DFT results

* AgZrTa (Cmme): GGA-PBEsol formation enthalpy 0.0 eV per atom
* EuLaZnIn (Imm2): HSE12s density of states N(E) averaged over approximately EF ± 0.4 eV 0.579 states/eV per atom, spin polarization ratio near the Fermi energy 13.89 %, highest spin moment of any atom 7.052 μ_B
* NbTiRuC (P-6m2): PET-OMAD-S (machine-learned potential) average volume per atom 13 Å³/atom
* BaSrAl4S4Se4 (C222): HSE12s average volume per atom 26 Å³/atom
* Sc2IrCu (Fm-3m), +2.4% biaxial strain in the (110) plane, other dimensions held: r²SCAN density of states N(E) averaged over approximately EF ± 0.2 eV 0.584 states/eV per atom, average electron speed at the Fermi level 4.975 10⁵ m/s, E_strain 17.10 meV per atom, mean in-plane stress σ∥ (positive = tensile) 6.447 GPa
* Al5N2P3 (R3m): r2SCAN+SOC theoretical smallest direct gap 0.248 eV
* Sc4PdAg (Cmmm): r2SCAN+SOC average volume per atom 21 Å³/atom
* bismuthinite (Bi2S3): r2SCAN+D4 theoretical band-gap energy 1.6 eV [expt.: band gap 1.3 eV (direct)]
* ordered Cd0.375Hg0.25Zn0.375S (P3m1), at 1.5 GPa: PET-MAD-S 1.6+D3(BJ) (machine-learned potential) lowest optical-branch frequency at the BZ center (negative for an imaginary mode) 12.78 cm-1
* LaFBrI (R3m): rVV10 stiffness matrix element C33 30.30 GPa, stiffness matrix element C44 7.37 GPa, Poisson's ratio (Hill) 0.297
* Mg6Al2N (Fm-3m): HSE (remark: without LO-TO splitting) highest Γ-point phonon frequency 468 cm-1
* ordered Sc0.6Al0.4N (R-3m): BEEF-vdW formation enthalpy -1.5 eV per atom
* SrLaFe2O6 (Fm-3m): HSE Poisson's ratio (Hill) 0.284, aggregate compressional wave velocity VP 7.045 km/s, aggregate shear-wave velocity VS 3.872 km/s, elastic-constant Debye temperature TD 567.1 K
* KGaPH (P3m1): GGA-PBEsol static dielectric constant ε0 10
* Ni2STe (P-4m2): r²SCAN D_calc 6.206 g/cm^3, mean NN distance 2.231 angstrom, lattice constant a 3.917 angstrom, unit-cell edge length c 4.831 angstrom, mean bond length between the Ni site and its 2 nearest neighbours 2.143 angstrom
* VZrCrRu (P4mm): OFR2 density of states N(E) averaged over approximately EF ± 0.2 eV 0.648 states/eV per atom, average electron speed at the Fermi level 3.923 10⁵ m/s, spin polarization ratio near the Fermi energy -36.80 %, highest spin moment of any atom 0.999 μ_B
* Ca3PIBr2 (P4/mmm): rMS-RPBEl formation enthalpy -1.6 eV per atom
* ordered AlTlS0.5Se1.5 (P3m1): r²SCAN lowest optical-branch frequency at the BZ center (negative for an imaginary mode) 30.92 cm-1
* CuIn3As2Se2 (P-4m2): N12-SX theoretical smallest direct gap 0.438 eV
* YTi2Mn3 (P4/mmm): r²SCAN (remark: doubtful) density of states N(E) averaged over approximately EF ± 0.2 eV 1.053 states/eV per atom, spin polarization ratio near the Fermi energy -40.68 %, highest spin moment of any atom 3.621 μ_B
* wurtzite AlN (P63mc): GGA-PBEsol average volume per atom 10 Å³/atom [expt.: volume 10.43 Å³/atom (diffraction)]
* C2BiO3 (C2/m), -2.4% biaxial strain in the (100) plane, other dimensions held: MACE-MPA-0+D3(BJ) (machine-learned potential) lowest optical-branch frequency at the BZ center (negative for an imaginary mode) 25.87 cm-1
* MgYInSiO6 (R3): PBE0 aggregate shear-wave velocity VS 3.981 km/s, elastic-constant Debye temperature TD 605.4 K
* TaV3CN (Imm2): PET-OMAD-S (machine-learned potential) K0 210 GPa
* ordered Ge0.625Si0.375 (Cm): r²SCAN average volume per atom 22 Å³/atom
* Cs2SrMnI4Br2 (I4/mmm): MACE-MPA-0 (machine-learned potential) (remark: doubtful: the cell and its end members may not have kept one structure) E_mix (ref. Cs2SrMnBr6 and Cs2SrMnI6, both Fm-3m) -2.352 meV per atom
* AsTe (I4/mmm): RPA@r2SCAN (remark: doubtful: it includes the strain energy of another functional's geometry) formation enthalpy 0.1 eV per atom
* ordered Si0.125Ge0.875 (P-4m2): optB86b-vdW average volume per atom 23 Å³/atom
* LiZnN (R3m): r²SCAN density of states N(E) averaged over approximately EF ± 0.2 eV 0.147 states/eV per atom
* LaInS2 (Pmma): r²SCAN average volume per atom 26 Å³/atom
* RbCsTe (P4/nmm): r²SCAN formation enthalpy -1.1 eV per atom
* Ti2GaN (R-3m): PET-OMat-S (machine-learned potential) formation enthalpy -1.2 eV per atom